{"compound": "Sr3Ga2S6", "space_group": "C2/c", "method": "r2SCAN meta-GGA", "calculated band gap [eV]": 3.3}
{"compound": "Ca2LaCu2GaO7", "space_group": "Ima2", "method": "r2SCAN+U", "mean net atomic charge of Ca from Bader analysis [e]": 1.61, "mean net atomic charge of La from Bader analysis [e]": 2.10, "mean net atomic charge of Cu from Bader analysis [e]": 1.10, "mean net atomic charge of Ga from Bader analysis [e]": 1.87, "mean net atomic charge of O from Bader analysis [e]": -1.34}
{"compound": "CaGa2P2", "space_group": "R-3m, #166", "method": "r2SCAN meta-GGA", "calculated minimum direct band gap [eV]": 1.10}
{"compound": "LiMgPdF6", "space_group": "P42nm, #102", "method": "HSE06 hybrid DFT", "calculated band gap [eV]": 2.4}
{"compound": "Tl2Pu2TeSe6", "space_group": "C2/m, #12", "method": "r2SCAN+rVV10", "volume [Å³/atom]": 31}
{"compound": "beta-As2Te3", "space_group": "R-3m, #166", "method": "r2SCAN+rVV10", "rate of change of the band gap with pressure [meV/GPa]": -83.3, "calculated volumetric deformation potential of the energy gap [eV]": 2.42, "calculated hydrostatic deformation potential of the lowest direct gap (dE/d ln V) [eV]": 3.94, "incompressibility K [GPa]": 29.1, "lab value": "bulk modulus = 37 GPa (295 K, synchrotron powder XRD in a diamond anvil cell)"}
{"compound": "MgAu2Zn", "space_group": "P4/mmm, #123", "method": "r2SCAN meta-GGA", "Au–Zn nearest-neighbor distance [Å]": 2.74, "Mg–Au nearest-neighbor distance [Å]": 2.82}
{"compound": "Yb2Sn2O7 pyrochlore", "method": "r2SCAN meta-GGA", "magnitude of the Yb spin magnetic moment with spin-orbit coupling [μ_B]": 0.83, "total spin magnetic moment with spin-orbit coupling [μB per formula unit]": 1.84}
{"compound": "Mg2HfIn", "space_group": "P4/mmm, #123", "method": "r2SCAN meta-GGA", "shear elastic modulus [GPa]": 49.1, "tensile modulus [GPa]": 120, "Poisson's ratio ν": 0.23, "crystal density [g cm⁻³]": 6.75, "incompressibility K [GPa]": 72.8, "universal anisotropy index A^U": 0.57}
{"compound": "Sr6PdZn5", "space_group": "Cmmm, #65", "method": "r2SCAN meta-GGA", "Im ε_inter at ħω = 3 eV": 5.8, "Im ε_inter at ħω = 5 eV": 4.2}
{"compound": "ScPd2AgGa2", "space_group": "P-3m1, #164", "method": "r2SCAN meta-GGA", "CIE L*": 77, "color coordinate a*": 6, "CIELAB b* (+ yellow, − blue)": 9, "C*": 11}
{"compound": "half-Heusler MnPtSn", "method": "r2SCAN meta-GGA", "unscreened intraband plasma energy [eV]": 6.36, "ħω of the lowest plasmon [eV]": 1.98, "width of the transparency window above the plasmon [eV]": 0.00, "plasmonic figure of merit −ε′/ε″ at 633 nm": 0.11, "solar absorptance at zero transmittance [%]": 38, "visible light transmittance of a 10 nm film [%]": 49}
{"compound": "Mg4TaPt5", "space_group": "P4/mmm, #123", "method": "r2SCAN meta-GGA", "5d-projected local density of states at the Fermi level per eV per tantalum atom": 0.95, "5d-projected local density of states at the Fermi level per eV per platinum atom": 0.22}
{"compound": "Fe2IrI8", "space_group": "Cm", "system": "193Ir Mössbauer spectrum", "method": "r2SCAN+rVV10", "Ir Mössbauer isomer shift with respect to iridium metal [mm/s]": -1.73}
{"compound": "Ca4Pt3Ag", "space_group": "R-3m, #166", "method": "r2SCAN meta-GGA", "reflectivity at 450 nm [%]": 58, "reflectivity at 550 nm [%]": 65, "reflectivity at 633 nm [%]": 65, "reflectivity at 650 nm [%]": 64}
{"compound": "C11H10O4", "space_group": "P-1, #2", "method": "r2SCAN+rVV10", "average Bader volume of C [Å³]": 9.3, "average Bader volume of H [Å³]": 6.2, "average Bader volume of O [Å³]": 16.5}
{"compound": "ScV2Ga4", "space_group": "I4/mmm, #139", "method": "r2SCAN meta-GGA", "Drude plasma energy ħΩ_p [eV]": 2.72, "Fermi-surface rms average of vF [×10⁵ m/s]": 3.16, "product of electrical resistivity ρ and carrier mean free path λ [×10⁻¹⁶ Ω m²]": 22.9, "ωp,min [eV]": 2.00, "plasma frequency along the direction where it is highest [eV]": 3.02, "electrical resistivity times electron mean free path (ρ·λ) for transport along the best axis [×10⁻¹⁶ Ω m²]": 18.1}
{"compound": "Ca3Au3Zn8", "space_group": "Immm", "method": "r2SCAN meta-GGA", "Au 5d electron count per atom (filled states)": 9.8, "EF-referenced center of mass of the occupied Au 5d partial DOS [eV]": -4.91, "Zn 3d electron count per atom (filled states)": 10, "EF-referenced center of mass of the occupied Zn 3d partial DOS [eV]": -7.55}
{"compound": "BaCa2Au3", "space_group": "Cmmm, #65", "method": "r2SCAN meta-GGA", "principal component of the electric field gradient at the barium site [×10²¹ V/m²]": 8.14, "electric field gradient asymmetry η at the barium nucleus": 0.03, "unsigned quadrupole coupling constant (QCC) of Ba [MHz]": 46.5, "Ba NQR frequency ν_NQR (highest line) [MHz]": 23.2, "principal component of the electric field gradient at the calcium site [×10²¹ V/m²]": -0.88, "electric field gradient asymmetry η at the calcium nucleus": 0.37}
{"compound": "La2Ti3O9", "space_group": "P-1, #2", "method": "r2SCAN meta-GGA", "elastic tensor component C44 [GPa]": 47.4, "elastic tensor component C55 [GPa]": 21.8, "elastic tensor component C66 [GPa]": 50.7, "elastic tensor component C14 [GPa]": 9.3, "elastic tensor component C15 [GPa]": 9.5, "elastic tensor component C16 [GPa]": -1.3}
{"compound": "K6MgH8", "space_group": "Fm-3m, #225", "method": "r2SCAN shifted to the HSE06 gap", "static refractive index n(0)": 1.59, "high-frequency dielectric constant": 2.52, "n at 589 nm": 1.63, "Abbe number Vd": 17, "direct absorption onset at α = 1 μm⁻¹ [eV]": 3.79, "calculated E_onset − Eg [eV]": 0.44}
{"compound": "YAgGa6", "space_group": "P4/mmm", "method": "r2SCAN meta-GGA", "Ga 4p electron count per atom (filled states)": 2.2, "EF-referenced center of mass of the occupied Ga 4p partial DOS [eV]": -3.95}
{"compound": "M'-HoTaO4", "method": "HSE06 hybrid DFT", "remark": "4f levels left out", "calculated band gap [eV]": 5.7}
{"compound": "CrPdP", "space_group": "P-62m, #189", "method": "r2SCAN meta-GGA", "ρλ along the worst axis [×10⁻¹⁶ Ω m²]": 49.6, "spin polarisation of the current [%]": 13}